DFT results

* monoclinic CdGeSi2O7 [C2]: SevenNet-0 (machine-learned potential) Voigt–Reuss–Hill shear modulus 60.37 GPa, Hill-averaged Young's modulus 160.2 GPa, ν (Hill average) 0.327, speed of sound (longitudinal, polycrystalline) 7.033 km s⁻¹, vt (polycrystal) 3.570 km s⁻¹, Debye temperature from elastic wave velocities 531.5 K
* trigonal Ga5InN6 [P3m1], under biaxial strain of -0.5% in the (0001) plane: PBE me* 0.12 m₀
* tetragonal MgPd6Au [P4/mmm]: PET-OMAD-S (machine-learned potential) B0 165 GPa
* tetragonal K2Ca2AsBi [P4mm]: PBE B0 19 GPa
* orthorhombic TiGe3O8 [Immm]: LDA calculated minimum direct energy gap 1.303 eV
* monoclinic Ni4Zn3Si3 [Pm]: r²SCAN DOS within ~0.2 eV of EF 0.247 states/eV per atom
* trigonal Ga3PAs2 [P3m1]: PET-OMAD-S (machine-learned potential) E_form -0.33 eV atom⁻¹
* orthorhombic CoNi3B2 [Fmm2], ε_biax = +1.5% in the (001) plane, all other strains zero: PBE DOS within ~0.2 eV of EF 0.725 states/eV per atom, spin polarization P close to the Fermi level -16.33 %, largest single-site spin moment (m_max) 0.802 Bohr magnetons, E_strain 6.635 meV per atom, direction-averaged in-plane stress σip (positive for tension) 7.947 GPa
* rhombohedral PbHgTe2 [R-3m]: vdW-DF-cx DOS within ~0.2 eV of EF 0.303 states/eV per atom, average Fermi velocity 6.052 10⁵ m/s, Voigt–Reuss–Hill shear modulus 14.78 GPa, Hill-averaged Young's modulus 40.35 GPa, C11 68.64 GPa, C12 40.38 GPa
* monoclinic In6Se7 [P2_1/m], under biaxial strain of +2.4% in the (001) plane: PBEsol average volume per atom 25.9 Å³/atom; vs expt.: unstrained In6Se7 (P21): volume 25.55 Å³/atom (diffraction)
* rhombohedral SbAlSe2Te [R3m], using the SbScSe2Te cell parameters: PET-OMAD-S+D3(BJ) (machine-learned potential) B0 38 GPa
* TaNbWC3 [P-62m]: PET-OMat-S (machine-learned potential) B0 283 GPa
* trigonal LaTiY2O6 [P3m1]: PBE density ρ 5.667 g/cc, average nearest-neighbor distance 2.242 Å, cell parameter a 3.686 Å, cell parameter along the c axis 11.47 Å, average Ti-site bond length (4 nearest neighbors) 2.127 Å
* B2NAs [P-4m2], -1% biaxial strain in the (110) plane: LDA calculated band gap Eg 0.00 eV
* tetragonal NbZr3O8 [P-4m2], under biaxial strain of -1% in the (001) plane: PBEsol average volume per atom 10.7 Å³/atom
* hexagonal ordered W0.5Mo0.5SeTe [P-6m2]: PBE+D3(BJ) average volume per atom 21.9 Å³/atom